Crystal, Space group, System, Functional, Remark, Result, experimental value
cubic Ba3RaF8, "Pm-3m, no. 221", -, r2SCAN, -, conduction-band effective mass 0.50 m0, -
NbPd, P4/mmm, "(101) surface, 9.2 Å film", r2SCAN, -, calculated bandgap 0.00 eV, -
orthorhombic Sr3AgIn, "Cmcm, no. 63", -, PET-MAD-S 1.6 (machine-learned potential), -, lowest optical-branch frequency at the BZ center (negative for an imaginary mode) 33.98 cm-1, -
CoSe, R-3m, "sheet, 1 layer", HSE06, doubtful: it includes the strain energy of another functional's geometry, formation energy 0.18 eV per atom, -
orthorhombic Sc3GeN, "Cmcm, no. 63", "Bi_Sc (14-fold site), sublattice concentration 1/18", LDA, -, N(E) within ~0.4 eV of EF 0.688 states/eV per atom, -
Sr4ZnIn, -, "(110) film, about 8 Å thick, with Al for the outermost In", HSE06, -, N(E) within ~0.2 eV of EF 0.730 states/eV per atom, -
Lu2Ge2O7, C2/m, "neutral Lu vacancy, 33-atom cell, from the pure elements", r2SCAN, -, ΔEf 15.88 eV, -
orthorhombic SnGe9, "Imm2, no. 44", -, GFN1-xTB (tight binding), -, N(E) within ~0.4 eV of EF 0.067 states/eV per atom, -
trigonal LaAu2ZnGa2 (11-20), "P-3m1, no. 164", 8.7 Å thick, r2SCAN+SOC, -, work function 3.98 eV, -
Ir2Co5, C2/m, "(001) surface, 11.2 Å film", PBEsol+DMFT, -, calculated bandgap 0.00 eV, -
monoclinic Au2CuSn3, "P21/m, no. 11", "Mn_Cu, sublattice concentration 1/4", r2SCAN, -, N(E) within ~0.4 eV of EF 0.363 states/eV per atom; spin polarization ratio near the Fermi energy -4.68 %; cell spin magnetic moment 3.498 Bohr magnetons; maximum spin magnetic moment on a single atom 3.807 Bohr magnetons, -
rhombohedral LiCrSe2 (11-20), "R-3m, no. 166", 11.0 Å thick, SevenNet-l3i5 (machine-learned potential), -, surface energy γ 0.62 J m-2, -
orthorhombic CsK2Br3 (010), "Immm, no. 71", 13.7 Å thick, r2SCAN+D4, -, CBM depth below vacuum 1.03 eV, -
monoclinic Cs6AlSb3, "P21/m, no. 11", -, HSE06, -, lattice parameter a 11.06 Å; b lattice parameter 6.570 Å; lattice constant c 12.83 Å, "a = 10.845, b = 6.507, c = 12.707 Å (diffraction structure determination, on the paper's own axes)"
tetragonal CuMn2InSe4, "I-42m, no. 121", "neutral Mn_Se, 32 atoms/cell", PBE0, -, calculated widest gap in the density of states around EF 0.905 eV; calculated energy of the lowest unoccupied state relative to the highest occupied state 0.905 eV; cell spin magnetic moment 5 Bohr magnetons; maximum spin magnetic moment on a single atom 4.455 Bohr magnetons, -
α-RuP4 (010), -, 4.7 Å thick, LDA, -, CBM depth below vacuum 5.18 eV, -